We ran HSE12 on Se substituting for Te (next to 1 Pt and 2 Sn) in SnPtS2Te2 (Pm) (12.5% Se) and found that its computed width of the largest electronic gap close to EF is 0.979 eV and its computed gap between the highest occupied and lowest unoccupied levels is 0.979 eV.

We ran DFT-r2SCAN on Ag4RhSc5 (P4/mmm, #123) (remark: doubtful) and found that its mean density of states in a window of roughly ±0.2 eV centred on EF is 0.727 states/eV per atom.

We ran HSEsol on KNO2(0 1 0) surface (P2_1/c, #14) (slab thickness = 4.8 Å) and found that its VBM depth below vacuum is 6.37 eV.

We ran vdW-DF3-opt2 on Cd3SeTe2 (C222, #21) and found that its computed width of the largest electronic gap close to EF is 0.424 eV and its computed gap between the highest occupied and lowest unoccupied levels is 0.424 eV.

We ran DFT-HSE06 on a (100) slab of HfYSb (film thickness ~8 Å, plane indexed on the ordered lattice, Gd replacing the outermost Y atoms) and found that its WF is 3.33 eV.

We ran DFT-r2SCAN on a neutral Ti interstitial in NbTi3O8 (Pmm2) (24-atom cell) and found that its maximum displacement of a host atom from its unrelaxed position is 0.433 Å.

We ran DFT-PBEsol on CoNbP(1 0 0) surface (Pnma, #62) (slab thickness = 9.1 Å) and found that its WF is 4.78 eV.

When the Zn(Al) defect (5-fold site) in Al2Cu3CoTi2 (Pm, #6) (1-in-8 replacement) is calculated with PET-MAD-S 1.6 (machine-learned potential), the substitutional energy is 0.60 eV.

When the V(Pt)⁰ defect (5-fold site) in Pt3RuCa2Si4 (P-4m2, #115) (calculated in a cell of 30 atoms) is calculated with DFT-PBEsol, the mean density of states in a window of roughly ±0.4 eV centred on EF is 0.369 states/eV per atom.

We ran rVV10 on CoMgIn3 (Pm-3m) and found that its maximum phonon frequency at Γ (simulation cell) is 267.9 1/cm and its polycrystalline Poisson's ratio ν (Hill average) is 0.356.

We ran DFT-r2SCAN on Cu4Pd5V(1 1 0) surface (P4/mmm, #123) (slab thickness = 8.5 Å) and found that its magnetic moment is 0.21 μB per atom.

We ran DFT-HSE06 on monoclinic SnCsCl3(0 0 1) surface (slab thickness = 15.3 Å) and found that its computed smallest valence-to-conduction band gap at the same k-point is 3.547 eV. As measured, SnCsCl3 (P21/c) has an optical gap of 3.33 eV (at room temperature, by UV-visible absorption spectroscopy, on a powder).

We ran DFT-HSE06 on the Ca(Zr) defect in polar orthorhombic ZrO2 (1-in-8 replacement) and found that its computed width of the largest electronic gap close to EF is 3.197 eV, its computed gap between the highest occupied and lowest unoccupied levels is 1.702 eV, its net spin magnetization integrated over the cell is 2 μ_B and its highest spin magnetic moment among all atomic sites is 0.614 μ_B. As measured, undoped ZrO2 (phase not stated) has a band gap of 5.6 eV.

We ran DFT-r2SCAN on CsTlBr4 (P212121) and found that its computed width of the largest electronic gap close to EF is 3.218 eV and its computed gap between the highest occupied and lowest unoccupied levels is 2.302 eV.

When CoTa2Hf2Zr (I-4m2, #119) is calculated with DFT-r2SCAN (remark: doubtful), the formation enthalpy is 0.00 eV atom⁻¹.

When the V(Sb)⁰ defect in CoTi6Sb2 (P-62m, #189) (calculated in a cell of 27 atoms) is calculated with DFT-HSE06, the mean density of states in a window of roughly ±0.4 eV centred on EF is 0.744 states/eV per atom.